ZnGa2SiAs4 (110) (I-42m, No. 121) by DFT-r2SCAN -> specific surface energy 0.75 J m⁻²
cubic InP (F-43m, No. 216) by DFT-HSE06 -> V/N 25.7 Å3/atom [measured: volume = 25.27 Å³/atom (diffraction)]
ordered K0.2Na0.8Cl (R-3m, No. 166) by DFT-HSE06 -> calculated minimum direct band gap 6.54 eV
ordered In0.2Al0.8Sb (Imm2, No. 44) by HSE06, with r²SCAN's spin-orbit correction -> calculated bandgap of the PV cell absorber 1.42 eV
Fe4Co8Ga3Ge (R-3m, No. 166) by DFT-r2SCAN -> modulus of elasticity in shear 105 GPa, Young's modulus of elasticity 269 GPa
YFe3Al9 (C2/m, No. 12), j: 0.4, double counting: fixed, bands: pbesol, kelvin: 600 by PBEsol+DMFT at 600 K with J = 0.4 eV and a fixed double counting, paramagnetic -> Eg (DMFT, paramagnetic) 0.0 eV, effective mass enhancement from dynamical mean-field theory 1.66, Sommerfeld parameter γ per f.u. in dynamical mean-field theory (DMFT) 64.5 mJ/(mol K²), largest long-lived local moment of the paramagnet along a single axis from dynamical mean-field theory 0.60 Bohr magnetons, largest instantaneous local magnetic moment along one axis from DMFT 1.66 Bohr magnetons
Ti6Ga2N (0001) (P-3m1, No. 164) by DFT-r2SCAN -> specific surface energy 2.00 J m⁻²
YCu2Ge2 (I4/mmm) by DFT-r2SCAN -> modulus of elasticity in shear 62 GPa, Young's modulus of elasticity 156 GPa
KCl5 (1-10) (P-1, No. 2) by r²SCAN+rVV10 -> specific surface energy 0.17 J m⁻²
Ti6AuGa5 (123) (Immm, No. 71) by DFT-r2SCAN -> specific surface energy 1.62 J m⁻²
YCrTeO6 (P-31c, No. 163) by DFT-HSE06 -> calculated minimum direct band gap 4.64 eV, bandgap calculated with spin–orbit coupling (SOC) 4.49 eV
Sc2OsAu (Fm-3m) by the RPA on the bulk modulus (on r²SCAN's orbitals) -> B0 (RPA) 149.6 GPa